Q: What does DFT (LDA) give for FeGa2 (space group Fm-3m) (remark: not the ground state; doubtful)?
A: The volume is 14.4 Å³ per atom.

Q: What does MS1 give for PbCd3Se4 (space group I-42m)?
A: The volume is 31.7 Å³ per atom.

Q: What does PET-OMat-S (machine-learned potential) give for MgAg₂SiTe₄ (space group #82)?
A: The volume is 32.0 Å³ per atom.

Q: What does DFT-r2SCAN give for YCo4Ga (space group F-43m) (-3% uniaxial strain along [001])?
A: The volume is 14.0 Å³ per atom.

Task: estimate the HISS result for SnCSi₆ (space group #8).
Answer: volume 18.5 Å³ per atom

Q: What does DFT-PBEsol give for RbCuCl₂ (space group #129)?
A: The volume is 24.4 Å³ per atom.

Task: estimate the PET-MAD-S 1.6 (machine-learned potential) result for Zr₃NbN₄ (space group #221).
Answer: volume 11.8 Å³ per atom

Q: What does DFT-PBEsol give for Sr₂PbO₄ (space group #139)?
A: The volume is 16.1 Å³ per atom.
Measurements on Sr2PbO4 (Pbam) find a volume of 15.47 Å³/atom (diffraction).

Q: What does OFR2 give for V₂Al (space group #139)?
A: The volume is 13.9 Å³ per atom.

Q: What does rVV10 give for NiTe (space group #166) (uniaxially strained by +1% along [11̄00])?
A: The volume is 22.3 Å³ per atom.
In experiments on unstrained NiTe (P63/mmc), the volume is 18.15 Å³/atom (diffraction).

Task: estimate the r2SCAN+D4 result for AlPS₄ (space group #82) (-3% (001) biaxial strain).
Answer: volume 21.5 Å³ per atom
As measured, unstrained AlPS4 (P222) has a volume of 23.99 Å³/atom (diffraction).

Q: What does HISS give for In₃AlSb₃As (space group #8)?
A: The volume is 31.2 Å³ per atom.